CoTaScSi2 in C2/m, at 8 GPa by r2SCAN -> calculated band gap 0.0 eV
C4H12Ag2N4O8Pt in P21/c, at 1.5 GPa by rVV10 -> calculated band gap 0.9 eV
FeLaMg2Ba in Imma, Imma order by SCAN+rVV10 -> calculated band gap 0.0 eV
Al3YB4O12 in R32, at 16 GPa by GW (G0W0@r2SCAN) -> calculated band gap 8.6 eV [expt.: Al3YB4O12 (R32) at ambient pressure: optical gap = 7.29 eV (vacuum-ultraviolet transmission cutoff)]
ThCu2As2 in P-3m1, on the lattice of ThCu2P2 by TM -> calculated band gap 0.0 eV
WInO4 in P-3m1, -3% biaxial strain in the (10-10) plane by r2SCANh -> calculated band gap 4.6 eV
GaMo4Te4Se4 in F-43m, -0.75% biaxial strain in the (001) plane by HSE06 -> calculated band gap 0.0 eV
Ge2H8N2 in P21/c by DD-RSH-CAM -> calculated band gap 5.9 eV